Simulation summary

Within GGA-PBEsol, CsAg2In2As3 (P-4m2, No. 115) ((001) in-plane biaxial strain of +1.5%) is found to have a theoretical VBM–CBM gap of 0.00 eV. WMoZn12 (R-3m, No. 166) ((0001) in-plane biaxial strain of -3%) was studied in PW91, where its V/N equals 15.4 Å^3/atom. Within GGA-PBEsol, zirconium nitride (Fm-3m, No. 225) (under 10 GPa) is found to have a V/N of 11.4 Å^3/atom. Experiment gives ZrN (Fm-3m) at ambient pressure a volume of 11.99 Å³/atom (diffraction). Within GGA-PBEsol, Cd4HgSe2Te3 (Imm2, No. 44) ((100) in-plane biaxial strain of -1%) is found to have a V/N of 31.5 Å^3/atom.